DFT results

Ti2CN (R-3m), O substituting for C, 1 in 7 by MACE-MPA-0 (machine-learned potential) → substitutional energy -3.5 eV
MnWO4 (P2/c), (001) surface, 10.0 Å film by r²SCAN (remark: doubtful: it includes the strain energy of another functional's geometry) → surface energy 1.1 J m-2
NaLaOSe (R3m) by MACE-MPA-0 (machine-learned potential) → average volume per atom 22 Å³/atom
SnPtS4 (P2/m), neutral S interstitial, 24-atom cell by PBE+D3(BJ) → calculated max. energy gap near EF 0.203 eV, calculated E_LUMO − E_HOMO 0.203 eV
fcc nickel by LAK → density of electronic states g(E) within roughly 0.4 eV on either side of the Fermi level 1.087 states/eV per atom, electron spin polarization in an energy window around EF -77.45 %, max. atomic spin moment ms 0.841 Bohr magnetons [measured: ordered moment = 0.62 μB (for Ni, neutron scattering)]
LiFeAs (lithium iron arsenide) (#129), Sn substituting for As, site fraction 1/8 by PBE → cell length a 3.694 Å, c-axis lattice parameter 6.520 Å, mean dopant-site bond length (CN = 4) 2.610 Å, change in cell volume per atom 1.690 %
MgGe₂O₅ (#7) by SevenNet-0 (machine-learned potential) → E_form -1.9 eV/atom
Zr2PtZn (P4mm), (110) surface, 4.7 Å film by PBEsol → electron work function 4.1 eV
B₃N₂P (#155), Si substituting for N (site 2 of 2), site fraction 1/12 by PBEsol+D3 (remark: doubtful) → net spin magnetisation per cell 0.411 Bohr magnetons, max. atomic spin moment ms 0.015 Bohr magnetons
NbTiO₄(010) (#65), 10.2 Å slab by PBE → electron work function 4.2 eV
rutile VO2 (P42/mnm), (100) surface, 9.1 Å film by LDA (remark: doubtful: it includes the strain energy of another functional's geometry) → surface energy 1.1 J m-2
beta-silicon nitride(0001), 5.9 Å slab by PBEsol → calculated E_gap 2.2 eV [measured: bulk Si3N4 (amorphous): band gap = 4.8 eV (photoelectron spectroscopy)]
akimotoite (MgSiO3) (R-3), (10-11) surface, 8.0 Å film by rigid-ion Morse (force field) → surface energy 1.7 J m-2
Ge₃Si(112̄0) (#156), 5.9 Å thick hydrogen-passivated film by PBEsol → CBM depth below vacuum 3.1 eV
Hf₂SSe₃ (#156), As substituting for S, site fraction 1/4 by PBEsol (remark: doubtful) → net spin magnetisation per cell 0.000 Bohr magnetons, max. atomic spin moment ms 0.000 Bohr magnetons
Rb3NaF4 (Pm-3m) by AM05 → electron effective mass m* 0.54 m_e
Co₃Se₄ (tricobalt tetraselenide) (#12) by PBEsol → average volume per atom 15 Å³/atom [measured: volume = 16.40 Å³/atom (diffraction)]
Y₂BNBr₂ (#8) by PBE+D3(BJ) → E_form -1.5 eV/atom
ScVGe₂Si₂(010) (#38), 3.6 Å slab by PBE → electron work function 3.9 eV
MoRu₃ (#194), vanadium substituting for Mo, doped with 25% vanadium by revPBE → density of electronic states g(E) within roughly 0.4 eV on either side of the Fermi level 1.043 states/eV per atom
Zr₂SnSiO₈ (#2) by vdW-DF-cx → calculated E_gap 2.8 eV
GaAl₂N₃ (#71), neutral N monovacancy (site 2 of 2), simulation box of 30 atoms by PBE → average nearest-neighbor outward relaxation at the defect site -0.014 Å, largest atomic shift in the host crystal 0.184 Å
SiGe (Iba2), As substituting for Si, 25% As by PBEsol → cell length a 6.825 Å, cell parameter along the b axis 6.837 Å, c-axis lattice parameter 6.854 Å, mean dopant-site bond length (CN = 4) 2.487 Å, change in cell volume per atom 3.045 %
TiPd₂Ag(100) (#59), 9.2 Å slab by PBE → electron work function 4.6 eV